DFT results

According to r2SCAN meta-GGA, the (110) surface of SrNiIn4 [Cmcm] (4.3 Å film) (remark: doubtful) has an electronic DOS in a window of about ±0.2 eV centered on the Fermi energy of 0.667 states/eV per atom.
At the GGA-PBEsol level, Cd substituting for In in delafossite AgInO2 [R-3m] (1 in 7) (remark: doubtful: the moment doesn't fit the electron count, so bands are partly filled on this k-mesh) shows a calculated largest Eg near the Fermi energy of 0.400 eV and a calculated highest occupied to lowest unoccupied eigenvalue gap of 0.000 eV. In experiments on undoped AgInO2 (3-layer polytype, R-3m), the band gap is 2.05 eV (powder, diffuse reflectance).
At the r²SCAN+SOC level, a Li_{Ge} center in SnCa₂GeSe₄ [P2/m, monoclinic] (1 out of 4) (remark: doubtful: it includes the strain energy of another functional's geometry) shows a ΔE_sub of -2.03 eV.
At the HSE06 hybrid DFT level, N substituting for O in Na2H4AlO4Cl [P4/nmm] (1 in 16) (remark: doubtful) shows a calculated largest Eg near the Fermi energy of 3.583 eV.
According to GGA-PBEsol, Ir3Zn [I4/mmm] has an electronic DOS in a window of about ±0.2 eV centered on the Fermi energy of 0.548 states/eV per atom, a Fermi-surface average of vF of 4.709 10⁵ m/s, a shear modulus (VRH average) of 139.6 GPa, an isotropic Young's modulus in the Voigt–Reuss–Hill (VRH) scheme of 364.0 GPa, a single-crystal elastic constant C11 of 442.0 GPa and a single-crystal elastic constant C12 of 247.1 GPa.
At the GGA-PBEsol level, MgCdHg2Te4 [R3m] shows a K0 of 40 GPa.
At the PBEsol+DMFT level, Cu₃Ag₅Co₄ [P3m1, trigonal] shows a largest lasting magnetic moment of any d shell in the paramagnetic regime of 1.402 μB and a largest instantaneous d-shell moment m_inst of 1.796 μB.
According to PET-MAD-S 1.6 (machine-learned potential), a neutral Bi interstitial in Ca5Bi3O12 [P-62m] (40-atom cell, from the pure elements) has a ΔEf of 0.78 eV.
According to r²SCAN+SOC, a Ru_{Pt}⁰ center in Pt₂Ru [I4/mmm, tetragonal] (27-site supercell) has an electronic DOS in a window of about ±0.4 eV centered on the Fermi energy of 1.190 states/eV per atom.
According to DFT-LDA, an In_{Te}⁰ center (site 2 of 3) in In₈Te₃Se₃S₂ [Pm, monoclinic] (32-atom cell, chemical potentials of the pure elements) (remark: doubtful: it includes the strain energy of another functional's geometry) has a ΔEf of 2.08 eV.
According to PBEsol+D3, BiCaO₃ [R-3, rhombohedral] has an average volume per atom of 15.3 Å³ per atom.
According to GGA-PBEsol, HfZr3Sn2N2 [P3m1] (remark: doubtful) has an electronic DOS in a window of about ±0.4 eV centered on the Fermi energy of 0.471 states/eV per atom.
According to DFT-LDA, an In_{Ge} center in hafnium germanate [I4₁/amd, tetragonal] (1 out of 8) has a calculated largest Eg near the Fermi energy of 3.897 eV and a calculated highest occupied to lowest unoccupied eigenvalue gap of 0.000 eV.
According to GGA-PBEsol, the (001) surface of TiNb [P4/nmm] (19.3 Å film) has an electronic DOS in a window of about ±0.2 eV centered on the Fermi energy of 1.505 states/eV per atom.
According to GGA-PBEsol, a Cu_{Pd}⁰ center (site 1 of 5) in CuPd₁₄Mn [P4/mmm, tetragonal] (32-site supercell) has an electronic DOS in a window of about ±0.4 eV centered on the Fermi energy of 1.292 states/eV per atom, a spin polarization near the Fermi level of 5.13 %, a total spin magnetic moment of the cell of 10.46 μB and a max. atomic spin moment ms of 3.896 μB.
At the GFN1-xTB (tight binding) level, an In_{Ge} center (site 1 of 4) in Ge₃C₂ [I-4m2, tetragonal] (dopant: In, 3.33%) shows an electronic DOS in a window of about ±0.4 eV centered on the Fermi energy of 0.088 states/eV per atom.